Calculated properties

1. trigonal Mg18S18Se17TeZn18 (space group No. 156): r2SCANh formation energy from the elements -1.27 eV atom⁻¹
2. orthorhombic sodium orthovanadate (space group No. 31): r2SCAN+rVV10 formation energy from the elements -2.38 eV atom⁻¹ [experiment: Na3VO4 (phase not stated): formation enthalpy = -1757 kJ/mol]
3. monoclinic CaCoLaNbO6 (space group No. 7): r2SCAN+U formation energy from the elements -3.05 eV atom⁻¹
4. tetragonal Sb32Sm16WZn7 (space group No. 121): r2SCAN+rVV10 formation energy from the elements -0.81 eV atom⁻¹
5. orthorhombic CaGeNi (space group No. 62): r2SCAN formation energy from the elements -0.54 eV atom⁻¹
6. trigonal Hf3N4Sc2 (space group No. 164): r2SCAN formation energy from the elements -1.89 eV atom⁻¹
7. tetragonal Ge2LaMg4 (space group No. 136): r2SCAN formation energy from the elements -0.45 eV atom⁻¹
8. tetragonal BaCuF4 (space group No. 140): r2SCAN formation energy from the elements -3.02 eV atom⁻¹
9. orthorhombic La4Si2Sn5 (space group No. 25): r2SCAN formation energy from the elements -0.70 eV atom⁻¹
10. Heusler Co2MnSi (space group Fm-3m): r2SCAN formation energy from the elements -0.49 eV atom⁻¹ [experiment: formation enthalpy = -169 kJ/mol, or -0.439 eV per atom (at 298 K, by direct synthesis calorimetry)]
11. monoclinic In2S2Se (space group No. 9): r2SCAN formation energy from the elements -0.72 eV atom⁻¹
12. tetragonal BeFe2Ti3 (space group No. 123): r2SCAN formation energy from the elements -0.21 eV atom⁻¹
13. orthorhombic AcBa2Pt (space group No. 62): r2SCAN formation energy from the elements -0.54 eV atom⁻¹
14. Sc5SbAs2 (space group Pnma), no spin: r2SCAN+rVV10 formation energy from the elements -1.09 eV atom⁻¹
15. tetragonal Ru2SnU2 (space group No. 127): r2SCAN formation energy from the elements -0.37 eV atom⁻¹
16. rhombohedral AsSY2 (space group No. 166): r2SCAN formation energy from the elements -2.07 eV atom⁻¹
17. orthorhombic CaO11Ti5 (space group No. 62): r2SCAN formation energy from the elements -3.36 eV atom⁻¹
18. K4Pt2C4H (space group Cm): r2SCAN+rVV10 formation energy from the elements -0.07 eV atom⁻¹
19. tetragonal CaN5Ti4 (space group No. 87): r2SCAN formation energy from the elements -1.71 eV atom⁻¹
20. Li2Se2 (space group P-1): r2SCAN+rVV10 formation energy from the elements -1.01 eV atom⁻¹
21. tephroite (manganese orthosilicate): r2SCANh formation energy from the elements -2.52 eV atom⁻¹ [experiment: formation enthalpy = -2.5622 eV/atom (298 K)]
22. orthorhombic magnesium metasilicate perovskite: r2SCAN formation energy from the elements -2.87 eV atom⁻¹ [experiment: formation enthalpy = -1457 kJ/mol, or -3.0206 eV/atom (Mg-perovskite, 298 K)]
23. monoclinic Cs2S3Si (space group No. 12): r2SCAN+rVV10 formation energy from the elements -1.35 eV atom⁻¹
24. orthorhombic AuP16Pt16Y15 (space group No. 42), no spin: r2SCAN formation energy from the elements -1.43 eV atom⁻¹